- cubic Ti$_4$Pt$_4$AlGe$_3$ (P$\bar{4}$3m): r2SCAN V/N 18 A^3/atom
- HfSnS3 (Pnma): r2SCAN EPC constant λ at an n-type doping level of 0.1 electrons/atom (r2SCAN) 0.97, logarithmic average phonon frequency ω$_{log}$ at a doping of 0.1 electrons per atom in r2SCAN 8.3 meV, superconducting T$_c$ from an anisotropic r2SCAN calculation with 0.1 extra electrons/atom 6.3 K, T$_c$ at 0.1 e/atom electron doping (r2SCAN) 6.1 K
- trigonal PbCu$_2$GeS$_4$ (P3$_1$21): HSE06 calculated direct gap E$_g$^dir 2.58 eV, calculated band-gap energy (incl. SOC) 1.33 eV, mass density 5.26 g/cm3, decomposition energy ΔE$_d$ (compound minus competing phases) 9 meV atom⁻¹ [measured: PbCu2GeS4 (P31): smallest direct gap 1.78 eV (powder, diffuse reflectance), band gap 1.55 eV (powder, diffuse reflectance)]
- CaSb2O4 (P42/mbc): HSE06 calculated direct gap E$_g$^dir 3.61 eV
- monoclinic Sm$_3$Ni$_6$Sb$_5$ (P2$_1$/m): r2SCAN+rVV10 mass density 8.90 g/cm3, decomposition energy ΔE$_d$ (compound minus competing phases) -2 meV atom⁻¹, N(E$_F$) 0.49 per eV per atom
- tetragonal ScHf$_4$C$_5$ (I4/m): r2SCAN enthalpy of formation -1.0 eV/atom
- orthorhombic Ga$_2$SbAs(110) (Pna2$_1$): r2SCAN+rVV10 surface energy per unit area 0.7 J m⁻²
- tetragonal BeGeSb$_2$ (I$\bar{4}$2d): r2SCAN+rVV10 total magnetic moment per atom 0.0 μB/atom
- rhombohedral NaLiSn$_2$Br$_3$Cl$_3$ (R3): r2SCAN+rVV10 enthalpy of formation -1.4 eV/atom
- orthorhombic Y$_4$Se$_3$S (Cmmm): r2SCAN+rVV10 mass density 5.62 g/cm3, decomposition energy ΔE$_d$ (compound minus competing phases) 4 meV atom⁻¹, cohesive energy 5.67 eV/atom, N(E$_F$) 0.37 per eV per atom
- rhombohedral SnGe$_7$Te$_8$ (R3m): r2SCAN+rVV10 largest principal value of the r2SCAN BTE lattice thermal conductivity tensor at 300 K 2.62 W m-1 K-1
- CdSiSb2 (I-42d), (102) surface: r2SCAN surface energy per unit area 0.5 J m⁻²
- rhombohedral Ru$_4$ZnSi$_3$ (R$\bar{3}$m), spin-orbit: if heavy: r2SCAN r2SCAN square-wire resistivity ρ (w = 8 nm, T = 300 K, any SOC correction included) 22.8 μΩ·cm
- rhombohedral Ac$_3$ThBi$_4$ (R$\bar{3}$m): r2SCAN mass density 9.29 g/cm3, decomposition energy ΔE$_d$ (compound minus competing phases) 2 meV atom⁻¹, cohesive energy 4.36 eV/atom, N(E$_F$) 0.33 per eV per atom
- tetragonal CuFe$_2$InSe$_4$ (I$\bar{4}$2m): r2SCAN shear modulus 20 GPa, Young's modulus 55 GPa
- tetragonal CsZnGaSb$_2$ (I$\bar{4}$m2): HSE06 V/N 32 A^3/atom